First-principles data

We ran DFT-r2SCAN on trigonal KNbN2 [No. 152] and found that its mean atomic volume is 18 Å^3/atom.

We ran DFT-HSE06 on rhombohedral TlFe(BO3)2 [No. 148] and found that its mean atomic volume is 10 Å^3/atom.

We ran DFT-r2SCAN on monoclinic SrBeF4 [No. 14] and found that its mean atomic volume is 13 Å^3/atom.

When monoclinic LaScZr2S6 [No. 12] is calculated with DFT-r2SCAN, the mean atomic volume is 22 Å^3/atom.

We ran r2SCAN+rVV10 on Pb2HfO6 [P21/c] and found that its mean atomic volume is 13 Å^3/atom.

When tetragonal CsGaSiSe4 [No. 82] is calculated with r2SCAN+rVV10, the mean atomic volume is 31 Å^3/atom.

We ran DFT-r2SCAN on hexagonal Ca4Al2Sb2Se3 [No. 194] and found that its mean atomic volume is 27 Å^3/atom.

As measured, YHg2 (P6/mmm) has a volume of 23.23 Å³/atom (diffraction). We ran DFT-r2SCAN on YHg2 [P6/mmm] and found that its mean atomic volume is 24 Å^3/atom.

We ran r2SCAN+rVV10 on orthorhombic YBiS3 [No. 62] and found that its mean atomic volume is 25 Å^3/atom.

When orthorhombic PtSiS [No. 29] is calculated with DFT-PBEsol, the mean atomic volume is 16 Å^3/atom.

We ran r2SCAN+rVV10 on monoclinic Ba9Bi2Te6 [No. 14] and found that its mean atomic volume is 45 Å^3/atom.

We ran DFT-HSE06 on hexagonal CsScO2 [No. 194] and found that its mean atomic volume is 16 Å^3/atom.

When triclinic LaY2AuO6 [No. 2] is calculated with DFT-r2SCAN, the mean atomic volume is 14 Å^3/atom.

Experiment gives VF4 (P21/c) a volume of 12.83 Å³/atom (diffraction). When monoclinic VF4 [No. 15] is calculated with r2SCAN+U+rVV10, the mean atomic volume is 13 Å^3/atom.

We ran DFT-r2SCAN on orthorhombic Mn3PtB4 [No. 47] and found that its mean atomic volume is 10 Å^3/atom.

We ran DFT-r2SCAN on orthorhombic ThHf2N4 [No. 63] and found that its mean atomic volume is 13 Å^3/atom.